compound & space group & system & functional & remark & result & experiment \\
\hline
C14 Laves phase BaNa₂ & P6₃/mmc & - & DFT (r2SCAN) & - & lattice constant a 7.406 Å; lattice constant c 11.90 Å & a = 7.393, c = 11.999 Å (diffraction) \\
Mn2CoAl & F-43m & Zr substituting for Mn (next to 4 Co and 4 Mn), 1 in 16 & DFT (r2SCAN) & - & lattice constant a 5.959 Å; mean distance from the doped site to its 8 nearest neighbours 2.631 Å; change in volume per atom 2.670 % & - \\
stannite-type CdCu₂GeTe₄ & - & Au_Cu, 10% Au & DFT (r2SCAN) & - & lattice constant a 6.203 Å; lattice constant c 12.03 Å; mean distance from the doped site to its 4 nearest neighbours 2.718 Å; change in volume per atom 0.974 % & - \\
Y₂C₂Se & P1̄ & O_C (site 2 of 2), 1 in 12 & DFT (PBEsol) & - & lattice constant a 3.958 Å; lattice constant b 6.719 Å; lattice constant c 7.057 Å; mean distance from the doped site to its nearest neighbour 1.411 Å; change in volume per atom -0.442 % & - \\
Al₅Ag & P3m1 & - & DFT (r2SCAN) & - & lattice constant a 2.857 Å; lattice constant c 27.49 Å & - \\
HgCu₂SiSe₂Te₂ & Fmm2 & - & DFT (r2SCAN) & - & lattice constant a 8.436 Å; lattice constant b 8.489 Å; lattice constant c 11.29 Å & - \\
Nb₅Se₄ & I4/m & Pb_Nb (7-fold site), 1 in 15 & DFT (r2SCAN) & - & lattice constant a 10.01 Å; lattice constant c 3.528 Å; mean distance from the doped site to its 7 nearest neighbours 2.916 Å; change in volume per atom 3.659 % & - \\
TlFrCl₃ & R3̄ & - & DFT (PBEsol) & - & lattice constant a 7.898 Å; lattice constant c 18.79 Å & - \\
ordered CdS₀.₅Se₀.₁₂₅Te₀.₃₇₅ & Cm & Ag_Cd (site 4 of 8), 12.5% Ag & DFT (r2SCAN) & - & lattice constant a 16.23 Å; lattice constant b 4.229 Å; lattice constant c 15.15 Å; mean distance from the doped site to its 4 nearest neighbours 2.640 Å; change in volume per atom -1.595 % & - \\
Pb₂OClI & C2/m & F_O, 1 in 6 & DFT (r2SCAN) & - & lattice constant a 6.388 Å; lattice constant b 13.12 Å; lattice constant c 6.666 Å; mean distance from the doped site to its 4 nearest neighbours 2.567 Å; change in volume per atom -0.265 % & - \\
GaRhIrTi & I4̄m2 & W_Ti, 1 in 8 & DFT (PBEsol) & - & lattice constant a 4.028 Å; lattice constant c 6.920 Å; mean distance from the doped site to its 12 nearest neighbours 2.718 Å; change in volume per atom 0.395 % & - \\
D019 Ti3In & P63/mmc & - & DFT (r2SCAN) & - & lattice constant a 5.902 Å; lattice constant c 4.775 Å & a = 5.85 Å (Ni3Sn type) \\
quadruple perovskite SrFe4Cu3O12 & Im-3 & Ag substituting for Cu, 1 in 6 & DFT (r2SCAN) & doubtful & lattice constant a 7.319 Å; mean distance from the doped site to its 4 nearest neighbours 2.024 Å; change in volume per atom 1.618 % & - \\
Ni₇W & P6̄m2 & Co_Ni (site 3 of 3), 1 in 21 & DFT (r2SCAN) & - & lattice constant a 5.014 Å; lattice constant c 4.052 Å; mean distance from the doped site to its 12 nearest neighbours 2.492 Å; change in volume per atom -0.144 % & - \\
ZrHf₄C₄ & I4/m & - & DFT (r2SCAN) & - & lattice constant a 7.397 Å; lattice constant c 4.618 Å & - \\
TaHf₃Se₄Te₄ & Cm & - & r2SCAN+D3(BJ) & - & lattice constant a 14.61 Å; lattice constant b 3.781 Å; lattice constant c 13.10 Å; density 7.856 g/cm³; mean distance to the nearest neighbour 2.699 Å; β of the conventional cell 115.7 ° & - \\
Ta₃Ba₂NaO₉ & P3̄m1 & N_O (4-fold site), 1 in 18 & DFT (r2SCAN) & - & lattice constant a 5.720 Å; lattice constant c 7.029 Å; mean distance from the doped site to its 2 nearest neighbours 1.944 Å; change in volume per atom 0.289 % & - \\
IGZO (InGaZnO₄) & R3m & Rh_Ga, 1 in 4 & DFT (r2SCAN) & - & lattice constant a 3.341 Å; lattice constant c 25.71 Å; mean distance from the doped site to its 5 nearest neighbours 2.025 Å; change in volume per atom 1.618 % & - \\
ordered Mg₀.₅Cd₀.₅Se & Cm & Te_Se (site 5 of 6), 1 in 18 & DFT (r2SCAN) & - & lattice constant a 15.82 Å; lattice constant b 4.300 Å; lattice constant c 10.21 Å; mean distance from the doped site to its 4 nearest neighbours 2.774 Å; change in volume per atom 1.296 % & - \\
FeMnGe & Pmmn & - & DFT (r2SCAN) & - & lattice constant a 3.139 Å; lattice constant b 3.883 Å; lattice constant c 6.583 Å & - \\
MgCaLi₂Br₆ & R3 & - & hybrid DFT (HSE06) & - & lattice constant a 6.906 Å; lattice constant c 19.05 Å; density 3.531 g/cm³; mean distance to the nearest neighbour 2.690 Å; mean distance from Li to its 6 nearest neighbours 2.774 Å & - \\
CuLaCaSe₂Te & Cmcm & As_Te, 1 in 6 & DFT (r2SCAN) & - & lattice constant a 4.143 Å; lattice constant b 13.62 Å; lattice constant c 11.71 Å; mean distance from the doped site to its 2 nearest neighbours 2.407 Å; change in volume per atom -1.341 % & - \\
Ga₅Ti₂ & P4/mbm & - & DFT (r2SCAN) & - & lattice constant a 9.106 Å; lattice constant c 2.771 Å; density 6.424 g/cm³; mean distance to the nearest neighbour 2.711 Å; shortest distance between two atoms 2.706 Å & - \\
RhIrY₂ & P4/mmm & Pt_Rh, 1 in 8 & DFT (r2SCAN) & - & lattice constant a 4.871 Å; lattice constant c 3.371 Å; mean distance from the doped site to its 8 nearest neighbours 2.975 Å; change in volume per atom 0.331 % & - \\
MnLaNP & P4/nmm & Ba_La, 1 in 8 & DFT (PBEsol) & - & lattice constant a 3.778 Å; lattice constant c 8.236 Å; mean distance from the doped site to its 5 nearest neighbours 2.739 Å; change in volume per atom 1.370 % & - \\
VIr3 & Pm-3m & Zr substituting for V, 25% Zr & DFT (r2SCAN) & - & lattice constant a 3.849 Å; mean distance from the doped site to its 12 nearest neighbours 2.780 Å; change in volume per atom 3.129 % & - \\
SnPbLi₂S₂Se₂ & C2 & - & hybrid DFT (HSE06) & - & lattice constant a 10.67 Å; lattice constant b 6.841 Å; lattice constant c 6.782 Å & - \\
Mg2Si2P3As & C2 & S substituting for P (site 1 of 2), 16.7% S & DFT (r2SCAN) & - & lattice constant a 12.28 Å; lattice constant b 5.645 Å; lattice constant c 5.769 Å; mean distance from the doped site to its 4 nearest neighbours 2.482 Å; change in volume per atom 1.115 % & - \\
SnPbTe₂ & Amm2 & Al_Sn, 1 in 6 & r2SCAN+rVV10 & - & lattice constant a 4.548 Å; lattice constant b 4.500 Å; lattice constant c 12.72 Å; mean distance from the doped site to its 5 nearest neighbours 2.800 Å; change in volume per atom -0.762 % & - \\
Co2Pd & P-62m & - & DFT (r2SCAN) & - & lattice constant a 4.536 Å; lattice constant c 4.156 Å & - \\
Sr2Pd4Ge3Si & P-4m2 & - & DFT (r2SCAN) & - & lattice constant a 4.364 Å; lattice constant c 10.23 Å & - \\
Y4Ir3Au & P4/mmm & Ta substituting for Y (13-fold site), 12.5% Ta & DFT (r2SCAN) & - & lattice constant a 3.389 Å; lattice constant c 14.12 Å; mean distance from the doped site to its 13 nearest neighbours 3.074 Å; change in volume per atom -2.180 % & - \\